Volume, by material and method

### Gd4Si2O7S3 (I41/amd)
| source | value | notes |
|---|---|---|
| DFT (r2SCAN) | 14.98 Å³/atom | calculated |
| lab | 14.93 Å³/atom | diffraction |

### coronene (C24H12)
| source | value | notes |
|---|---|---|
| HSE06+D3 | 9.696 Å³/atom | calculated |
| r2SCAN+D3(BJ)-ATM | 9.58 Å³/atom | calculated |
| r2SCAN+rVV10 | 9.393 Å³/atom | calculated |
| r2SCAN+D3(BJ) | 9.447 Å³/atom | calculated |
| PET-OMAD-S+D3(BJ) (machine-learned potential) | 9.124 Å³/atom | calculated |
| HSE06+D3(BJ) | 9.492 Å³/atom | calculated |
| rVV10 | 9.464 Å³/atom | calculated |
| lab | 9.92 Å³/atom | diffraction |

### BaMnFeF7 (C2/c)
| source | value | notes |
|---|---|---|
| r2SCAN+U | 13.51 Å³/atom | calculated |
| lab | 13.60 Å³/atom | 295 K, diffraction |

### α-Si3N4 (P31c)
| source | value | notes |
|---|---|---|
| DFT-PBEsol | 10.53 Å³/atom | calculated |
| SevenNet-0+D3(BJ) (machine-learned potential) | 10.49 Å³/atom | calculated |
| SevenNet-0 (machine-learned potential) | 10.67 Å³/atom | calculated |
| DFT (r2SCAN) | 10.45 Å³/atom | calculated |
| DFT (LDA) | 10.35 Å³/atom | calculated |
| hybrid DFT (HSE06) | 10.42 Å³/atom | calculated |
| DFT-PBE | 10.68 Å³/atom | calculated |
| r2SCAN+SOC | 10.45 Å³/atom | calculated |
| lab | 10.49 Å³/atom | diffraction |

### CON6 (Pnma)
| source | value | notes |
|---|---|---|
| HSE06+D3(BJ) | 14 Å³/atom | calculated |
| rVV10 | 13.1 Å³/atom | calculated |
| r2SCAN+rVV10 | 12.8 Å³/atom | calculated |
| PET-MAD-S 1.6+D3(BJ) (machine-learned potential) | 13.29 Å³/atom | calculated |
| r2SCAN+D3(BJ) | 12.8 Å³/atom | calculated |
| r2SCAN+D3(BJ)-ATM | 13.28 Å³/atom | calculated |
| rev-vdW-DF2 | 13.24 Å³/atom | calculated |
| lab | 13.58 Å³/atom | 150 K, diffraction |

### PrYbSe3 (Cmcm)
| source | value | notes |
|---|---|---|
| r2SCAN+rVV10 | 26.39 Å³/atom | calculated |
| lab | 25.86 Å³/atom | diffraction |

### C14H24CoN2O15P4 (C2/c)
| source | value | notes |
|---|---|---|
| rVV10 | 9.551 Å³/atom | calculated |
| r2SCAN+rVV10 | 9.331 Å³/atom | calculated |
| lab | 9.67 Å³/atom | 293 K, diffraction |

### CaCd2Sb2 (P-3m1)
| source | value | notes |
|---|---|---|
| DFT-PBE | 29.51 Å³/atom | calculated |
| vdW-DF-cx | 28.35 Å³/atom | calculated |
| hybrid DFT (HSE06) | 29.01 Å³/atom | calculated |
| DFT (r2SCAN) | 28.95 Å³/atom | calculated |
| DFT-PBEsol | 27.92 Å³/atom | calculated |
| AM05 | 28.25 Å³/atom | calculated |
| PET-MAD-S 1.6 (machine-learned potential) | 28.92 Å³/atom | calculated |
| DFT (LDA) | 26.71 Å³/atom | calculated |
| lab | 28.44 Å³/atom | diffraction |